Compound & Symmetry & Case & Functional & Remark & Result & lab value \\
\hline
ZnMgPI & - & two-dimensional (2D) nanosheet, +1% uniaxial strain in its plane, at right angles to a shortest lattice vector & LDA & doubtful & ionization potential (IP) 3.37 eV & - \\
TiSSe & C2/m & - & PBE+D3(BJ) & - & electronic density of states at the Fermi level N(E_F) 0.211 states/eV per atom; modulus of rigidity (Hill average) 32.18 GPa; isotropic Young's modulus in the Voigt–Reuss–Hill (VRH) scheme 77.35 GPa & - \\
ordered Sn0.25Si0.25Ge0.5O2 & C2/c & - & PBE & - & hole effective mass (harmonic mean over directions) 1.405 m0; ΔE relative to the P-1 configuration 0.084 meV per atom & - \\
NaSbF4 & R-3m & - & RPBE & - & volume 15.7 Å³ per atom & NaSbF4 (P21/c): volume = 15.83 Å³/atom (diffraction) \\
MnSn2 & I4/mcm & -0.5% uniaxial strain along [100] & PBE & - & net spin moment 0.72 μB per atom & - \\
2H-SiC & P6_3mc & started as wurtzite & LAK & doubtful: it includes the strain energy of another functional's geometry & total energy with respect to the Pmma structure -918.1 meV per atom & - \\
ordered Ba0.5Sr0.5HfO3 & Fm-3m & - & rSCAN & - & effective mass of electrons 0.48 m0 & - \\
ordered CaTe0.5Se0.5 & P4mm & P4mm order with 33% unlike pairs & LDA (VWN) & - & computed bandgap energy 1.33 eV & - \\
Ni2Pt3Co & C2/m & +1.5% biaxial strain in the (001) plane, other dimensions held & SevenNet-l3i5 (machine-learned potential) & - & energy relative to the unstrained structure 8.422 meV per atom; direction-averaged in-plane stress σ_ip (positive for tension) 6.321 GPa & - \\
Ge3CO8 & C2 & on the lattice of Si3CO8 & RPBE & - & computed min. direct gap 3.531 eV & - \\
CuPb2TeO6 & I4/m & - & SevenNet-0 (machine-learned potential) & - & wavenumber of the lowest-lying optical phonon at the Brillouin zone centre (negative if imaginary) -77.08 cm^-1 & - \\
NbBiCa2O6 & I4/m & on the lattice of Sr2BiNbO6 & HSE06@PBE & - & computed bandgap energy 3.50 eV & - \\